Formula, Symmetry, System, Functional, Remark, Computed minimum direct band gap [eV], measured
MgZnO2, R-3m, -, HSE06@PBE, -, 4.561, "MgZnO2 (alloy, P63mc): band gap = 4.5 eV (film)"
GeBrI, P3m1, -, HSE06@PBE, -, 2.839, -
HfZrS3Se, Pm, "sheet, thickness of 2 layers", PBE0@PBE, -, 2.346, -
WTeS, C2/m, -, DFT-HSE06, -, 1.566, -
HfZr2SnSe8, C2/m, -, r²SCAN+rVV10, -, 0.876, -
(001) β-NbNO surface, -, 5.1 Å thick film, PBE0@PBE, -, 3.761, NbNO (P21/c): band gap = 2.1 eV (film)
(010) SnSi3 surface, Fmm2, "film thickness: 14.4 Å, termination: H", DFT-PBEsol, -, 0.552, -
Na4OBr2, I4/mmm, -, HSE06@PBE, -, 3.808, -
zirconium titanate (ZrTiO4), P21, "(001) surface, 10.3 Å thick film", DFT-HSE06, -, 3.930, "bulk ZrTiO4 (alloy, Pbcn): band gap = 3.65 eV (diffuse reflectance at room temperature)"
CdHgZnTe3, Imm2, -, DFT-PBE, doubtful: the gap is so narrow that the bands may be crossed or inverted, 0.127, -
(010) CdSb-type zinc monoantimonide surface, -, 3.9 Å thick film, DFT (LDA), -, 1.449, -
(110) ScAlN2 surface, P4/mmm, 6.4 Å thick film, DFT-r2SCAN, -, 1.714, -
(100) Ag2IBr surface, P4/nmm, 8.6 Å thick film, HSE06@PBE, -, 2.428, -
(100) tetragonal hafnium oxide surface, -, 8.9 Å thick film, DFT-PBE, -, 3.297, "bulk HfO2 (monoclinic, P21/c): smallest direct gap = 5.61 eV (powder, 300 K, diffuse reflectance)"
GaAlO3, R-3, -, WC, -, 3.810, "GaAlO3 (alloy, R-3c): band gap = 6.45 eV (film, XPS energy-loss onset)"
InGaSe2, P63mc, -, DFT (LDA), -, 0.195, -
ε-indium monoselenide, -, -, HSE06@PBE, -, 0.892, "band gap = 1.31 eV (4 K, near-band-edge photoluminescence peak)"
rutile-type silica, -, -, RPBE+D3, -, 5.234, "optical gap = 8.75 eV (single crystal, 290 K, optical absorption threshold)"
(0001) corundum-type rhodium(III) oxide surface, -, 6.9 Å thick film, optB88-vdW, -, 0.368, "bulk Rh2O3 (III, Pbca): band gap = 1.2 eV"
magnesium tantalate (MgTa2O6), P42/mnm, "(100) surface, 7.1 Å thick film", DFT (LDA), -, 3.173, "MgTa2O6 (P42/mnm): optical gap = 4.28 eV (at an unstated temperature, from the absorption edge in transmission, on a single crystal)"
Sn2S3Se, Pmc21, "sheet, 2 layers", HSE06@PBE, -, 1.719, -
RbLaCl4, R-3m, -, PBE0@PBE, doubtful, 8.417, -
(100) beta-gallium oxide surface, C2/m, 12.1 Å thick film, DFT (LDA), -, 1.819, "bulk Ga2O3 (β, C2/m): smallest direct gap = 4.9 eV (ARPES)"
(010) Y2GaAlN4 surface, Cm, 5.2 Å thick film, HSE06@PBE, -, 2.254, -